When TaW₂Si₆ (No. 12) is calculated with DFT (PBE), the crystal density is 9.451 g/cc, the mean nearest-neighbor separation is 2.640 angstrom, the a-axis length is 8.604 angstrom, the b-axis length is 3.239 angstrom, the c is 9.762 angstrom and the cell angle beta (conventional cell) is 112.1 degrees.
We ran PET-OMat-S (machine-learned potential) on hcp Ag (-1.5% equibiaxial strain in (0001)) and found that its energy difference ΔE with respect to the unstrained lattice is 3.382 meV per atom and its average in-plane stress (σxx + σyy)/2 (tensile > 0) is -2.288 GPa.
When ordered Mg₀.₅Zn₀.₅O (No. 160) is calculated with PBEsol+D3(BJ), the cell volume per atom is 11.6 Å³ per atom.
We ran PBE0@PBE on TaYO₄ (No. 115) (pressure: 16 GPa) and found that its calculated electronic band gap is 4.96 eV. In the lab, TaYO4 (P2/c) shows an optical gap of 5.1 eV (at an unstated temperature, from absorption and luminescence, on a powder).
When TiHf₂O₆ (No. 164) is calculated with MACE-MPA-0 (machine-learned potential), the heat of formation is -3.41 eV/atom.
When sphalerite (ZnS) (-1% [111] uniaxial strain) is calculated with WC, the cell volume per atom is 19.2 Å³ per atom. As measured, unstrained ZnS (F-43m) has a volume of 19.09 Å³/atom (diffraction).
We ran PET-MAD-S 1.6 (machine-learned potential) on B2NP (Ima2) and found that its cell volume per atom is 8.9 Å³ per atom.
We ran DFT (PBEsol) on Nb and found that its D(E) averaged from about 0.2 eV below to about 0.2 eV above EF is 1.473 states/eV per atom and its mean Fermi velocity ⟨vF⟩ is 5.758 10⁵ m/s.
When galena (PbS) (No. 225) (-1% equibiaxial strain in (001)) is calculated with DFT (PBE), the crystal density is 7.455 g/cc, the mean nearest-neighbor separation is 2.974 angstrom, the shortest S–neighbor distance in the first coordination shell is 2.974 angstrom, the d_max from S to its first coordination shell is 3.012 angstrom and the out-of-plane strain normal to (001) is 0.267 %. In experiments on unstrained PbS (galena, Fm-3m), the density is 7.4 g/cm³.
We ran PBE+U on K2Ni4O7 (P-31m) and found that its cell volume per atom is 12.0 Å³ per atom.
We ran PET-OMAD-S (machine-learned potential) on Cu2PbGeSe4 (I-4) (-1.5% biaxial strain in the (001) plane) and found that its energy difference ΔE with respect to the unstrained lattice is 1.414 meV per atom and its average in-plane stress (σxx + σyy)/2 (tensile > 0) is -0.622 GPa.
When ordered Ge₀.₁Si₀.₉ (No. 119) is calculated with DFT (PBE) (remark: doubtful: it includes the strain energy of another functional's geometry), the heat of formation is 0.01 eV/atom.
We ran r2SCAN+D4 on Mg5ZnSe6 (R3) and found that its calculated electronic band gap is 3.08 eV.
When Ge₂SiC (No. 156) (pressure: 1 GPa) is calculated with GFN1-xTB (tight binding), the D(E) averaged from about 0.2 eV below to about 0.2 eV above EF is 0.451 states/eV per atom and the mean Fermi velocity ⟨vF⟩ is 5.281 10⁵ m/s.
We ran PET-OMat-S (machine-learned potential) on PbSi7C8 (P3m1) and found that its C44 is 113.7 GPa, its νH is 0.187, its polycrystalline longitudinal elastic wave velocity vl is 9.062 km s⁻¹, its aggregate shear-wave velocity VS is 5.625 km s⁻¹ and its ΘD (elastic) is 821.0 K.
When NbTiSi2 (Cmmm) is calculated with PET-OMAD-S (machine-learned potential), the heat of formation is -0.50 eV/atom.
We ran TPSS on MnHgSSe (No. 8) (+3% equibiaxial strain in (001)) and found that its net spin moment is 0.00 μ_B/atom.
When ordered Ga₀.₅Al₀.₅N (No. 31) (-0.8% equibiaxial strain in (001)) is calculated with DFT-LDA, the calculated electronic band gap is 2.91 eV.
We ran DFT (PBE) on a sheet of MnTe (on the lattice of CuTe) (remark: doubtful) and found that its vacuum work function is 4.23 eV.
When Ni₃Zn₂O₅ (No. 166) (NM calculation) is calculated with DFT (PBE), the energy with respect to the ferromagnetically initialized state is 273.6 meV per Ni atom.
When Al₂GaN₃ (No. 156) (P3m1-type order, 33% pairs of dissimilar atoms) is calculated with HSE06@PBE, the calculated electronic band gap is 4.48 eV. As measured, Al2GaN3 (alloy, P63mc) has a band gap of 4.87 eV (film, optical transmittance and reflectance).
When VNbTaN₃ (No. 156) (+2.4% equibiaxial strain in (0001)) is calculated with PW91 (remark: doubtful), the D(E) averaged from about 0.2 eV below to about 0.2 eV above EF is 0.151 states/eV per atom.
When rock salt PbSe (No. 225) (+1% equibiaxial strain in (111)) is calculated with DFT (PBE), the cell volume per atom is 30.3 Å³ per atom. Experimentally, unstrained PbSe (Fm-3m) has a volume of 28.45 Å³/atom (120 K, diffraction).
We ran Stillinger-Weber (force field) on Zn3S2Te (I-4m2) (-4.5% biaxial strain in the (001) plane) and found that its cell volume per atom is 22.2 Å³ per atom.